## BaZnNiGa (space group R3m)
r2SCAN results
density: 6.012 g/cc
avg. NN distance rNN: 2.662 Å
lattice parameter a: 4.255 Å
lattice constant c: 17.50 Å
average Zn-site bond length (6 nearest neighbors): 2.502 Å

## Ca2SnO4 (space group Pbam), at 12 GPa
vdW-DF3-opt1 results
average volume per atom: 12.0 A^3/atom
experiment: Ca2SnO4 (Pbam) at ambient pressure: volume 13.02 Å³/atom (diffraction)

## Na₂CaHfTe₄ (space group P2/m)
r2SCAN results
lowest optical-branch frequency at the BZ center (negative for an imaginary mode): 47.55 cm⁻¹

## W₂RuPt (space group Cmmm)
HSE06 results
density of states N(E) averaged over approximately EF ± 0.2 eV: 0.398 states/eV per atom
average electron speed at the Fermi level: 7.124 10⁵ m/s

## Hg₂Zn₃S₅ (space group R3m)
LDA results
remark: doubtful: it includes the strain energy of another functional's geometry
formation energy: -0.55 eV atom⁻¹

## InGa4P5 (space group R3m), +1% uniaxial strain along [0001]
r2SCAN results
remark: without LO-TO splitting
ω_max(Γ): 383 cm⁻¹

## YLu₅Ru₄In₂ (space group I4/mmm)
PBEsol results
formation energy: -0.45 eV atom⁻¹

## KSr₂Nb₃O₁₀ (space group P4/mmm)
DD-RSH-CAM results
theoretical minimum direct energy gap: 4.729 eV

## Mg2GaSi (space group Amm2)
LDA results
average volume per atom: 18.5 A^3/atom

## In3GaS2Te4 (space group P1)
PBEsol results
K0: 21 GPa

## V₃Ag₄ (space group P6/mmm)
r2SCAN results
intrinsic resistivity at 300 K: 54.8 uOhm cm

## Pb₆CdSTe₆ (space group R3m), +1.5% biaxial strain in the (0001) plane
optB88-vdW results
theoretical electronic band gap: 0.64 eV